Simulation summary

Measurements on Sr2PdO3 (Immm) find a = 3.534, b = 3.982, c = 12.841 Å (single crystal, 296 K, single-crystal X-ray diffraction, on the paper's own axes) and a density of 6.06 g/cm³ (X-ray density, X-ray powder diffraction). Calculations on Sr2PdO3 (Immm) with r²SCAN yield a unit cell dimension a of 3.540 Å, a lattice parameter b of 4.005 Å, a lattice parameter c of 12.82 Å, a crystallographic density Dx of 6.022 g/cm3 and a ⟨dNN⟩ of 2.176 Å.
Calculations on TaMo7 (P4/mmm) (uniaxial strain ∥ [110]: -1.6%) with r²SCAN yield a unit cell dimension a of 4.454 Å, a lattice parameter c of 6.379 Å, a crystallographic density Dx of 11.19 g/cm3, a ⟨dNN⟩ of 2.733 Å, a shortest Mo–neighbor distance in the first coordination shell of 2.727 Å and a distance from Mo to its farthest first-shell neighbor of 2.751 Å.
Calculations on GaAlBAs3 (Cm) with SevenNet-0 (machine-learned potential) yield a θD from the mean sound velocity of 316.5 K.
Calculations on Ca2RuSbO6 (C2/m) with HSE yield a total magnetic moment per atom of 0.1 μB/atom.